| Crystal | Symmetry | System | Theory | Atomic volume [Å³ per atom] | observed |
|---|---|---|---|---|---|
| clausthalite (lead monoselenide) | - | -1% uniaxial strain along [001] | LDA | 27 | unstrained PbSe (Fm-3m): volume 28.71 Å³/atom (diffraction) |
| AlCu | P4/mmm, #123 | - | PBE | 13 | AlCu (C2/m): volume 14.03 Å³/atom (diffraction) |
| B2 TcTi | - | - | r2SCAN | 15 | volume 15.04 Å³/atom (diffraction) |
| c-boron monoarsenide | - | - | GFN1-xTB (tight binding) | 13 | volume 13.63 Å³/atom (diffraction) |
| carbon | R-3m, #166 | -1.2% biaxial strain in the (0001) plane | rev-vdW-DF2 | 9 | unstrained C (Fd-3m): volume 5.67 Å³/atom (303 K, diffraction) |
| rutile-type ruthenia | - | +3% biaxial strain in the (001) plane | MACE-MPA-0 (machine-learned potential) | 11 | unstrained RuO2 (P42/mnm): volume 10.45 Å³/atom (diffraction) |
| CdZnSe2 | P-4m2 | -3% uniaxial strain along [001] | PBE+D3 | 26 | - |
| AgMo | P4/nmm, #129 | - | AM05 | 16 | - |